DFT results

At the DFT (PBEsol) level, hexagonal LaZnGa intermetallic (space group P-6m2) shows a mean atomic volume of 22 A^3/atom.
At the PET-OMat-S (machine-learned potential) level, PrAuCd (space group P63/mmc) shows a lowest optical phonon frequency at Γ (imaginary shown as negative) of 34.26 cm-1.
According to vdW-DF-cx, tetragonal AlCu intermetallic (space group P4/mmm) (+2.25% biaxial (001) strain at constant perpendicular cell length) has a calculated bandgap of 0.0 eV. In the lab, unstrained AlCu (C2/m) shows a band gap of 0 eV (metallic, no gap).
At the DFT (PBEsol) level, rhombohedral CaHgH₃ (calcium mercury hydride) (space group R3c) shows an average DOS within approximately ±0.2 eV of the Fermi level of 0.184 states/eV per atom.
At the DFT (PBEsol) level, rhombohedral ordered CdSe₀.₅Te₀.₅ (space group R3m) (-3.6% biaxial (0001) strain at constant perpendicular cell length) (remark: doubtful) shows an E_strain of 30.23 meV atom⁻¹.
At the DFT (PBE) level, tetragonal Cr₂Zr₄C₃N₃ (space group P4mm) (non-spin-polarized) shows an average DOS within approximately ±0.4 eV of the Fermi level of 0.725 states/eV per atom and a ΔE vs. ferromagnetic start of 415.9 meV per Cr atom.
According to DFT (PBEsol), AlPO4 (space group I-4) (+1% biaxial strain in the (001) plane) (remark: without LO-TO splitting) has a maximum zone-center phonon frequency (no LO-TO splitting) of 1095 cm-1.
At the r2SCAN meta-GGA level, a 2D form of ordered Sn₀.₅Ge₀.₅HfO₃ (biaxial strain ε∥ = +1.5%) shows an average nearest-neighbour interatomic distance of 2.055 Å, a z_max − z_min of the atomic positions of 4.156 Å, a smallest first-neighbour distance of germanium of 2.002 Å and a distance from Ge to its farthest first-shell neighbor of 2.002 Å.
At the HSE06@PBE level, CsGaS2-mC16 (space group C2/c) (-1% uniaxial strain along [010]) shows a calculated minimum direct energy gap of 4.053 eV.
According to SevenNet-0 (machine-learned potential), hexagonal ordered ZnSe₀.₅Te₀.₅ (space group P-6m2) has a mean atomic volume of 22 A^3/atom.
At the GW (G0W0@PBE) level, cubic BaTiO3 (space group Pm-3m) shows a calculated bandgap of 3.0 eV. In experiments on it, the band gap is 3.41 eV (thermal gap from high-temperature equilibrium conductivity (above 600 C), conductivity minimum vs PO2).
According to r2SCAN meta-GGA, trigonal Pb₂SnTi₃O₉ (lead tin titanium oxide) (space group P-3m1) has a hole effective mass (harmonic mean over directions) of 0.450 mₑ.
According to WC, orthorhombic Co₃Pt₃Al₂ intermetallic (space group Fmmm) (↑↓↑↓ spin stacking of (001) planes) has a calculated bandgap of 0.0 eV.
At the DFT (PBEsol) level, Heusler Ru₂TaAl (space group Fm-3m) shows a ΔEf of -0.7 eV/atom.
At the AM05 level, monoclinic VNaPO₅ (space group C2/c) (FM ordering) shows a mean atomic volume of 11 A^3/atom. Measurements on VNaPO5 (P21/c) find a volume of 11.10 Å³/atom (293 K, diffraction).
According to PET-OMat-S (machine-learned potential), rhombohedral WZr₂SiO₈ (space group R3m) (remark: without LO-TO splitting) has a maximum zone-center phonon frequency (no LO-TO splitting) of 1082 cm-1.